First-principles data

formula	symmetry	case	functional	remark	CBM effective mass [m0]	expt.
BCT-ZnO	-	-	revPBE+D3(BJ)	-	0.17	ZnO (hexagonal, P63mc): electron mass 0.27 m_e (300 K)
ordered In0.5Ga0.5Se	P3m1	under biaxial strain of +1.5% in the (0001) plane	optB88-vdW	doubtful: the gap is so narrow that the bands may be inverted	0.07	-
HfZr3Se8	P-4m2	-	r2SCAN	-	0.56	-
ordered Mg0.5Zn0.5Se0.5Te0.5	Pmm2	-	r2SCAN	-	0.18	-
BiPF10	P-1	-	LDA	-	1.67	-
Ge3 O8 Zr1	C2/m	at 6 GPa	PBE	-	0.29	-
ordered Sc0.5Al0.5YN2	P4mm	-	PBE	doubtful: the gap is so narrow that the bands may be inverted	0.20	-
F2 Li1 Mn2 N2	Cm	under biaxial strain of -0.5% in the (001) plane	PBE+U	not the ground state; doubtful	0.97	-
Li2TaNbO6	R3	-1.5% biaxial strain in the (11-20) plane	PBEsol	-	1.02	-
defect chalcopyrite CdGa2Se4	-	-	PBEsol	-	0.13	electron mass 0.14 m_e (single crystal, 13 K, analysis of measured exciton spectra)
As1 Ba3 O8 P1	R3m	uniaxial strain ∥ [0001]: +3%	GLLB-SC	-	0.57	-
Sr2ZrSnO6	I4/m	-	PBE	-	0.50	-
CaCl2	P42/mnm	-	LDA	-	0.89	-
α-Cd3TeO6	-	under biaxial strain of +3% in the (010) plane	PBEsol	-	0.16	-
CdZn4S5	R3m	+1.2% biaxial strain in the (10-10) plane	PBE	-	0.17	-
Sb1 Sc1 Se1 Te2	P2_1/m	-	SCAN	-	0.64	-
Ga2AlSbAs2	Imm2	-	r2SCAN	-	0.07	-
h-BN	P6_3/mmc	-	rev-vdW-DF2	-	0.53	-
delafossite ScCuO2	R-3m	+1.5% [11-20]/[1-100] shear strain	PBE+U	doubtful	0.67	-
Li6 O6 Te1	R-3	under biaxial strain of +3.6% in the (0001) plane	PBEsol	-	0.70	-
alpha-Cs3Sb2Cl9	P321	-	PBEsol	-	0.87	-
HgZn7Se4S4	Pm	+1% biaxial strain in the (001) plane	PBE	-	0.11	-
rutile (TiO2)	-	+0.75% [100]/[001] shear strain	PBEsol	doubtful	0.82	unstrained TiO2 (anatase, I41/amd): electron mass 1 m_e (smallest effective mass, slightly oxygen-deficient)
CaFCl	P4/nmm	+0.75% biaxial strain in the (001) plane	r2SCAN+D3(BJ)	-	0.64	-